Computed values

Within PBE, 2H-copper gallium oxide (-0.5% isotropic strain within the (0001) plane) is found to have a lowest Γ-point phonon frequency excluding acoustic modes (imaginary reported as negative) of 51.43 1/cm.
Within LDA, CaPbRu₂O₆ [I4̄2m, #121] (remark: doubtful) is found to have an atomic volume of 11.5 A^3/atom.
Within PBE, ordered Sr₀.₅Ca₀.₅F₂ [P4/mmm, #123] is found to have a calculated minimum direct band gap of 6.800 eV.
Within PET-OMAD-S (machine-learned potential), K₂LiSb [Cmcm, #63] is found to have a lowest Γ-point phonon frequency excluding acoustic modes (imaginary reported as negative) of 58.29 1/cm.
TiMo₂N₃ [P3̄m1, #164] (applied [0001]–[112̄0] shear of +6.75%) was studied in PET-OMat-S (machine-learned potential), where its energy relative to the unstrained structure equals 32.93 meV/atom and its shearing stress equals 15.59 GPa.
As measured, unstrained CsPbBr3 (Pm-3m) has a volume of 40.45 Å³/atom (diffraction). Within LAK, cubic CsPbBr3 [Pm-3m] (-0.75% biaxial strain in the (001) plane) is found to have an atomic volume of 42.2 A^3/atom.
Within r2SCAN, Y₂CoTiO₆ [Fm3̄m, #225] is found to have a net magnetization of 0.09 μ_B/atom.
Within GLLB-SC, PbCd₅Se₅Te [Cm, #8] is found to have a calculated minimum direct band gap of 2.132 eV.
Within PET-OMat-S (machine-learned potential), tetragonal PbTiO3 [P4mm] (+2% biaxial strain in the (001) plane, other dimensions held) (remark: doubtful: it relaxed to a cell whose proportions differ from the given one's by over 8%) is found to have an energy relative to the unstrained structure of 8.496 meV/atom and a mean in-plane stress σ∥ (positive = tensile) of 4.563 GPa.
Within PBEsol, RuPdNi₂Ge₄ [Pm, #6] (-2.25% biaxial strain parallel to (001), zero out-of-plane strain) is found to have a calculated bandgap energy of 0.00 eV.
WTi₂VO₈ [Pmmm, #47] was studied in SevenNet-0 (machine-learned potential) (remark: doubtful: it relaxed to a cell whose proportions differ from the given one's by over 8%), where its lowest Γ-point phonon frequency excluding acoustic modes (imaginary reported as negative) equals -207.9 1/cm.
Within PBE, AgZnH₃ [Pm3̄m, #221] is found to have a mass density of 5.971 g/cm³, an average distance from each atom to its closest neighbor of 1.982 angstrom, a lattice parameter a of 3.660 angstrom and an average nearest-neighbor distance at the 12-coordinate Ag site of 2.588 angstrom.
MoV₄N₅ [R3̄m, #166] (under an applied pressure of 8 GPa) was studied in PBEsol, where its atomic volume equals 8.6 A^3/atom.
Ca₂N (dicalcium nitride) [R3̄m, #166] was studied in revPBE, where its electronic density of states near the Fermi level (within about 0.2 eV) equals 0.295 states/eV per atom and its average vF equals 4.704 10⁵ m/s.
CaCl₂ (calcium chloride) [Fm3̄m, #225] was studied in SevenNet-0 (machine-learned potential), where its longitudinal sound speed in the polycrystalline material equals 4.644 km s⁻¹, its polycrystalline transverse sound velocity equals 2.084 km s⁻¹ and its Debye temperature ΘD from the average sound velocity equals 237.2 K.
Li₂ZrMoO₄ [P6̄m2, #187] was studied in PBEsol, where its atomic volume equals 9.8 A^3/atom.
Sc₂O₃ (scandium oxide) [R3̄c, #167] (lattice fixed to that of Y₂O₃) was studied in RPBE, where its effective mass of electrons equals 2.25 m₀.
LiAlHf₂O₆ [Pmm2, #25] was studied in PW91 (remark: doubtful), where its directional harmonic mean hole mass ⟨1/mh*⟩⁻¹ equals 1.899 m₀.
Co₂HfSi₂ [I4/mmm, #139] (+1.6% biaxial strain parallel to (001), zero out-of-plane strain) was studied in PBEsol, where its electronic density of states near the Fermi level (within about 0.2 eV) equals 0.576 states/eV per atom, its energy relative to the unstrained structure equals 9.357 meV/atom and its mean in-plane stress σ∥ (positive = tensile) equals 6.828 GPa.
A sheet of HfZrS2Se2 (-2% biaxial strain in its plane) was studied in MACE-MPA-0 (machine-learned potential), where its energy relative to the unstrained structure equals 8.383 meV/atom and its mean in-plane 2D stress (positive = tensile) equals -1.759 N/m.
TiVGe₄ [F222, #22] (+1.6% uniaxial deformation along [100], cell otherwise fixed) was studied in PBE, where its average distance from each atom to its closest neighbor equals 2.615 angstrom, its min. Ti–1NN distance equals 2.612 angstrom and its longest Ti bond length in the first coordination shell equals 2.912 angstrom.
Within HSE06@PBE, monoclinic sodium hydroxide (+1.5% isotropic strain within the (010) plane) is found to have a calculated bandgap energy of 4.73 eV.
Within r2SCAN, fcc scandium dihydride (+3% biaxial strain parallel to (001), zero out-of-plane strain) (remark: without LO-TO splitting) is found to have a maximum zone-center phonon frequency (no LO-TO splitting) of 1175 1/cm.
Within PBE, Ti₃WSi₈ [Amm2, #38] is found to have an atomic volume of 14.3 A^3/atom.
Mg₂GeSnO₆ [Cc, #9] (+1% isotropic strain within the (100) plane) was studied in MACE-MPA-0 (machine-learned potential), where its energy relative to the unstrained structure equals 1.179 meV/atom and its mean in-plane stress σ∥ (positive = tensile) equals 1.407 GPa.
A two-dimensional crystal of CrSBr (chromium sulfide bromide) (-1.2% in-plane uniaxial strain perpendicular to the shortest lattice vector) was studied in PBE, where its ionization potential (IP) equals 5.85 eV.
Within PBEsol, Ge3Si3N8 [P-6] (+2% biaxial strain in the (0001) plane) is found to have a calculated bandgap energy of 2.72 eV.
Within LDA, SnTi2O6 [C222] (remark: doubtful: it includes the strain energy of another functional's geometry) is found to have a formation enthalpy of -2.62 eV atom⁻¹.
As measured, YZn5 (P6/mmm) has a volume of 17.00 Å³/atom (diffraction). YZn₅ [P6/mmm, #191] was studied in PBEsol, where its atomic volume equals 16.1 A^3/atom.
Experiment gives unstrained AlSb (zincblende, F-43m) a hole mass of 0.4 m_e (300 K). Within PBEsol, wurtzite aluminum antimonide (-1.5% isotropic strain within the (0001) plane) is found to have a directional harmonic mean hole mass ⟨1/mh*⟩⁻¹ of 0.216 m₀, an energy relative to the unstrained structure of 5.100 meV/atom and a mean in-plane stress σ∥ (positive = tensile) of -1.866 GPa.
Na₄SrSe₂I₂ [P4/mmm, #123] was studied in PET-OMat-S (machine-learned potential), where its elastic stiffness constant C44 equals 5.39 GPa, its polycrystalline Poisson's ratio ν (Hill average) equals 0.347, its longitudinal sound speed in the polycrystalline material equals 2.866 km s⁻¹, its polycrystalline transverse sound velocity equals 1.388 km s⁻¹ and its Debye temperature ΘD from the average sound velocity equals 140.1 K.
ZnY2Se4 [Fd-3m] was studied in WC, where its calculated bandgap energy equals 0.24 eV.